Simulation summary

| formula | symmetry | case | functional | remark | result | measured |
|---|---|---|---|---|---|---|
| Mg2CdO3 | Cmc21 | - | HSE06 | - | calculated energy band gap 3.41 eV | - |
| trigonal Zr2HfSe6 | P-3m1 | - | r²SCAN | - | e-ph coupling parameter for 0.1 excess electrons per atom using the r²SCAN functional 0.34; r2SCAN logarithmically averaged phonon energy ħω_log with 0.1 added electrons per atom 13.2 meV; r2SCAN superconducting transition temperature from anisotropic theory with 0.1 added electrons per atom 0.3 K; SC transition temperature (r2SCAN, electron-doped, 0.1 e⁻/atom) 0.2 K | - |
| hexagonal Ti2SbP | P63/mmc | wavelength: 555, thickness: 200 | PBEsol, for the best-conducting or the mean polarisation | above a zero of ε1 at 0.28 eV that is too damped to count | lowest plasmon energy (best-conducting or mean polarization) 18.38 eV | - |
| rhombohedral Sr6YGaB6O18 | R-3 | - | HSE06 | - | heat of formation -2.91 eV per atom | - |
| monoclinic IrSnSe | P21/c | wavelength: 850, thickness: 800, diameter: 10, bias: 2.8, gap: HSE06, bands: hse06, shift: 0.19 | a photodiode's simulation (drift-diffusion from r2SCAN and HSE06, with an input set by hand) | with an input set by hand | PD bandwidth 14.93 GHz; quantum efficiency η at λ = 850 nm 93 %; bandwidth-efficiency product (BEP) 13.85 GHz; saturation current density J_sat 9432.3 A/cm² | - |
| tetragonal V4BaO9 | P4/n | - | r2SCANh | - | atomic volume 14.6 Å³ per atom | V4BaO9 (P2/c): volume 11.66 Å³/atom (100 K, diffraction) |
| monoclinic Ag3P11 | Cm | - | HSE06 | - | magnetic moment per atom 0.00 μ_B/atom | - |
| tetragonal CuAg2SbTe4 | I-42m | - | r2SCAN+rVV10 | - | bulk modulus B0 49 GPa | - |
| rhombohedral PrTlTe2 | R-3m | - | r²SCAN | - | bulk modulus B0 31 GPa | - |
| Dy3GaTe2 | C2/m | - | r²SCAN | 4f moments left out | magnetic moment per atom 0.00 μ_B/atom | - |
| cubic ZrCa6O8 | Fm-3m | - | Boltzmann equation in r2SCAN | - | Wigner coherence term as a fraction of the total lattice thermal conductivity at 600 K (r2SCAN, Boltzmann transport) 15.40 %; r2SCAN Boltzmann-transport lattice thermal conductivity anisotropy (highest/lowest direction) at 600 K 1.00; 600 K lattice thermal conductivity (LTC) in the lowest-κ direction from r2SCAN Boltzmann transport calculations 3.75 W m-1 K-1; mean relative phonon linewidth at 600 K (BTE, r2SCAN) 4.69 %; isotropic average of the lattice thermal conductivity at 600 K at the r2SCAN level 3.75 W m-1 K-1 | - |
| hexagonal In2BaP2 | P63/mmc | - | r2SCAN+rVV10 | - | bulk modulus B0 55 GPa | - |